First-principles data

Q: What does r²SCAN give for tetragonal BaTiGe in #129?
A: The theoretical band gap is 0.00 eV.

Task: estimate the LDA result for tetragonal P₂Pd in #139.
Answer: theoretical band gap 0.00 eV
In experiments on P2Pd (C2/c), the band gap is 0.65 eV.

Task: estimate the GGA-PBEsol result for brannerite-type ZnV₂O₆ in #12 (2 GPa).
Answer: theoretical band gap 2.09 eV
Experiment gives ZnV2O6 (C2/m) at ambient pressure a band gap of 2.09 eV (powder, diffuse reflectance).

Q: What does GGA-PBEsol give for trigonal Ce₂GdO₃ in #164?
A: The heat of formation is -2.95 eV/atom.

Task: estimate the SevenNet-l3i5 (machine-learned potential) result for trigonal MnZnOS in #156 (uniaxial strain ε = -0.75% along [0001]) (remark: without LO-TO splitting).
Answer: ω_max(Γ) 404 1/cm

Task: estimate the GGA-PBEsol result for a 2D slab of W₂SSe₃ (uniaxially strained in-plane by +1%, normal to a shortest lattice vector).
Answer: electron effective mass 0.31 m0

Q: What does PET-MAD-S 1.6 (machine-learned potential) give for tetragonal TiRuIrAl in #99 (uniaxial strain ε = +3% along [001])?
A: The lowest zone-center optical phonon frequency (negative if imaginary) is 122.6 1/cm.

Q: What does GGA-PBEsol give for tetragonal VMoN₂ in #123 (keeping the TiMoN₂ lattice)?
A: The theoretical band gap is 0.00 eV.

Task: estimate the GGA-PBEsol result for Fe4Pt5Ni7 in P-4m2 (+1.5% shear strain between [100] and [001]).
Answer: magnetic moment per atom 1.17 μB per atom

Task: estimate the PBE0 result for monoclinic GeSi₅N₈ in #6 (biaxially strained by -3.6% in the (100) plane, cell otherwise fixed).
Answer: theoretical band gap 6.76 eV

Task: estimate the r²SCAN result for hexagonal La₃AgGeS₇ in #173 (under biaxial strain of -2% in the (0001) plane).
Answer: atomic volume 22.9 Å³ per atom

Task: estimate the WC result for orthorhombic HfSiO₄ in #65.
Answer: hole eff. mass (directional harmonic avg.) 1.699 m0

Task: estimate the GGA-PBEsol result for Mg3Ag2Se4 in P-43m.
Answer: heat of formation -0.77 eV/atom

Q: What does HSE give for wurtzite GaAs in #186?
A: The theoretical band gap is 1.45 eV.
In the lab, GaAs (cubic, F-43m) shows a band gap of 1.42 eV (direct).

Q: What does r²SCAN give for monoclinic W₃MoO₁₂ in #8 (10 GPa)?
A: The atomic volume is 13.3 Å³ per atom.

Task: estimate the LAK result for CaCdO2 in P4/mmm (+3.6% biaxial strain in the (001) plane).
Answer: lowest zone-center optical phonon frequency (negative if imaginary) 126.3 1/cm

Task: estimate the GGA-PBEsol result for orthorhombic CrFe₂ in #69 (biaxially strained by +1% in the (001) plane, cell otherwise fixed).
Answer: theoretical band gap 0.00 eV

Task: estimate the LDA result for ZrPtGe in F-43m.
Answer: heat of formation -1.05 eV/atom

Q: What does PBE+U give for monoclinic Ba₂FeAl₂O₆ in #12?
A: The maximum spin magnetic moment on a single atom is 3.760 μ_B.

Q: What does r²SCAN give for tetragonal NaMnRuO₄ in #95?
A: The maximum spin magnetic moment on a single atom is 4.470 μ_B.

Task: estimate the GGA-PBE result for L10 PdFe in P4/mmm.
Answer: magnetic moment per atom 1.68 μB per atom
Experimentally, PdFe (disordered fcc, Fm-3m) has a saturation moment per atom of 1.5 μB (298 K, atomically disordered).

Task: estimate the PBE+U result for Cr2Rh2O7 in Fd-3m.
Answer: atomic volume 10.1 Å³ per atom

Q: What does r²SCAN give for rhombohedral Co₃PdSi₄ in #146 (under biaxial strain of -2% in the (101̄0) plane)?
A: The DOS within ~0.2 eV of EF is 0.396 states/eV per atom.

Task: estimate the LDA result for trigonal GeSSe in #156.
Answer: compression modulus 44 GPa